First-principles data

compound & space group & system & experiment & functional & result \\
\hline
WMo2N3 & P-3m1, no. 164 & (0001) plane strained biaxially by +0.8% & - & GGA-PBEsol & lattice constant a 2.855 Å; length of lattice vector c 16.95 Å; mass per unit volume 11.59 g/cc; average nearest-neighbor distance ⟨dNN⟩ 2.165 Å; shortest Mo nearest-neighbour distance 2.159 Å; longest Mo bond length in the first coordination shell 2.186 Å \\
Ruddlesden–Popper Li2SrTa2O7 & I4/mmm, no. 139 & - & a = 3.95, c = 18.2 Å (diffraction) & GGA-PBEsol & lattice constant a 3.947 Å; length of lattice vector c 18.17 Å; mass per unit volume 6.750 g/cc; average nearest-neighbor distance ⟨dNN⟩ 2.033 Å \\
Sn2SSe3 & - & sheet & - & LDA & lattice constant a 7.449 Å; average nearest-neighbor distance ⟨dNN⟩ 2.631 Å; height difference Δz between the highest and lowest atoms 3.186 Å \\
Ge5Si6C5 & Cm, no. 8 & - & - & LDA & lattice constant a 14.96 Å; unit-cell edge length b 3.357 Å; length of lattice vector c 11.34 Å; mass per unit volume 4.363 g/cc; average nearest-neighbor distance ⟨dNN⟩ 1.964 Å; cell angle beta (conventional cell) 127.8 degrees \\
WMo3S8 & P-6m2 & +2% biaxial strain in the (0001) plane & - & PBE+D3(BJ) & lattice constant a 3.212 Å; length of lattice vector c 24.01 Å; mass per unit volume 5.636 g/cc; average nearest-neighbor distance ⟨dNN⟩ 2.415 Å; shortest S nearest-neighbour distance 2.413 Å; longest S bond length in the first coordination shell 2.420 Å \\
Hf3TaSi8 & C222, no. 21 & - & - & r²SCAN & lattice constant a 8.510 Å; unit-cell edge length b 8.788 Å; length of lattice vector c 4.983 Å; mass per unit volume 8.387 g/cc; average nearest-neighbor distance ⟨dNN⟩ 2.591 Å \\
Gd2PtNiP2 & Pmc2_1, no. 26 & - & - & PBE+U & lattice constant a 3.964 Å; unit-cell edge length b 8.084 Å; length of lattice vector c 6.975 Å \\
AsSbSTe2 & R3m, no. 160 & at 2 GPa & - & PBE+D3(BJ) & lattice constant a 3.977 Å; length of lattice vector c 27.80 Å; mass per unit volume 6.331 g/cc; average nearest-neighbor distance ⟨dNN⟩ 2.806 Å; shortest Sb nearest-neighbour distance 2.820 Å; longest Sb bond length in the first coordination shell 2.939 Å \\
MgCdSe2 & P3m1 & - & - & GGA-PBE & lattice constant a 4.315 Å; length of lattice vector c 7.001 Å; mass per unit volume 4.334 g/cc; average nearest-neighbor distance ⟨dNN⟩ 2.620 Å \\
Ag2Mn3BiO8 & R-3m & - & - & PBE+U & lattice constant a 6.083 Å; length of lattice vector c 16.95 Å \\
HfZrS4 & P-3m1, no. 164 & at 2 GPa & - & PBE+D3(BJ) & lattice constant a 3.584 Å; length of lattice vector c 11.14 Å; mass per unit volume 5.334 g/cc; average nearest-neighbor distance ⟨dNN⟩ 2.534 Å; shortest S nearest-neighbour distance 2.528 Å; longest S bond length in the first coordination shell 2.541 Å \\
Dy8CoGa2Al & Cmc2_1, no. 36 & - & - & GGA-PBE & lattice constant a 10.07 Å; unit-cell edge length b 17.48 Å; length of lattice vector c 6.889 Å \\
Ge2Bi2SeSTe3 & Cm & at 4 GPa & - & GGA-PBEsol & lattice constant a 12.91 Å; unit-cell edge length b 5.767 Å; length of lattice vector c 9.025 Å; mass per unit volume 7.368 g/cc; average nearest-neighbor distance ⟨dNN⟩ 2.702 Å; shortest Ge nearest-neighbour distance 2.400 Å \\
CuMnO2 & P-1, no. 2 & - & a = 2.88 Å (2 K, neutron powder diffraction, on the paper's own axes); CuMnO2 (crednerite, C2/m): density = 5.34 g/cm³ & GGA-PBEsol & lattice constant a 2.845 Å; unit-cell edge length b 3.083 Å; length of lattice vector c 5.871 Å; mass per unit volume 5.595 g/cc; average nearest-neighbor distance ⟨dNN⟩ 1.844 Å; shortest O nearest-neighbour distance 1.824 Å \\
IrV3O6 & R3m & -1.5% biaxial strain in the (0001) plane & - & GGA-PBE & lattice constant a 5.986 Å; length of lattice vector c 20.40 Å; mass per unit volume 3.471 g/cc; average nearest-neighbor distance ⟨dNN⟩ 1.753 Å; shortest O nearest-neighbour distance 1.698 Å; longest O bond length in the first coordination shell 1.819 Å \\
39R-SiC & - & - & a = 3.08, c = 83.1 Å (33R); SiC (hexagonal, P63mc): density = 3.21 g/cm³ (293 K) & GGA-PBEsol & lattice constant a 3.081 Å; length of lattice vector c 98.24 Å; mass per unit volume 3.216 g/cc; average nearest-neighbor distance ⟨dNN⟩ 1.886 Å; shortest distance between silicon and a neighbouring atom 1.885 Å \\